Calculated properties

Formula	Space group	System	Functional	Remark	Result	lab value
HfCoNiSi3	R3m	at 2 GPa	PET-OMat-S (machine-learned potential)	without LO-TO splitting	maximum zone-center phonon frequency (no LO-TO splitting) 343 cm⁻¹	-
ZrAuAl	P63/mmc	+3% uniaxial strain along [11-20]	BEEF-vdW	-	electronic density of states near the Fermi level (within about 0.2 eV) 0.826 states/eV per atom; energy difference ΔE with respect to the unstrained lattice 7.840 meV per atom; uniaxial tensile stress (negative in compression) 4.592 GPa	-
GeSiC	P3m1	under 12 GPa	PBEsol	-	electronic density of states near the Fermi level (within about 0.2 eV) 0.256 states/eV per atom	-
Mo3Ti5	P4/mmm	-	r2SCAN-L	-	electronic density of states near the Fermi level (within about 0.2 eV) 1.632 states/eV per atom	-
RuNb2	I4/mmm	-	PET-MAD-S 1.6 (machine-learned potential)	-	V/N 16.6 Å³ per atom	-
AlGa2N3	Imm2	-1% (001) biaxial strain	M06	-	calculated band gap E_g 4.49 eV	AlGa2N3 (alloy, P63mc): band gap = 4.09 eV (film, photoluminescence peak)
MgCdZn4Se4STe	P1	-	PBEsol	-	low-frequency dielectric constant 9.8	-
Pt4Mo	I4/m	-	vdW-DF2	-	electronic density of states near the Fermi level (within about 0.2 eV) 1.079 states/eV per atom	-
Lu2Pt2Al	C2/m	-	r²SCAN	-	lattice parameter a 7.011 Å; unit-cell parameter b 8.334 Å; c 4.247 Å; D_calc 12.90 g cm⁻³; avg. NN distance r_NN 2.699 Å; average distance from Al to its 4 nearest neighbors 2.569 Å	-
Nb2WMoS4Se4	Pmm2	-	rVV10	-	electronic density of states near the Fermi level (within about 0.4 eV) 0.514 states/eV per atom; largest normal-mode wavenumber at the simulation cell's Brillouin-zone center 375.9 cm⁻¹	-
Zr3S4Te2	P3m1	-	rVV10	-	incompressibility 33 GPa	-
Mn2RhGe	P4/mmm	-	WC	doubtful: the result may owe much to the strain of another method's geometry	electronic density of states near the Fermi level (within about 0.2 eV) 1.005 states/eV per atom; mean Fermi velocity ⟨v_F⟩ 2.129 10⁵ m/s; electron spin polarization in an energy window around E_F -19.04 %; highest spin moment of any atom 2.905 μ_B	-
Mg2ZnO3	C2/m	-	Hartree-Fock	-	V/N 9.4 Å³ per atom	-
Al2MgSe4	I-42m	-	PET-OMAD-S (machine-learned potential)	-	polycrystalline shear modulus in the Voigt-Reuss-Hill approximation 18.37 GPa; VRH Young's modulus 47.51 GPa; C11 59.01 GPa; C12 44.48 GPa; C13 23.99 GPa; C33 49.47 GPa	-
ReMo2SSe5	Cm	-1.6% (001) biaxial strain	rVV10	-	electronic density of states near the Fermi level (within about 0.2 eV) 0.468 states/eV per atom; energy difference ΔE with respect to the unstrained lattice 4.547 meV per atom; average in-plane stress (tensile positive) -2.358 GPa	-
FeMoCr2	Fm-3m	-	PBEsol	not the ground state	formation enthalpy 0.16 eV atom⁻¹	-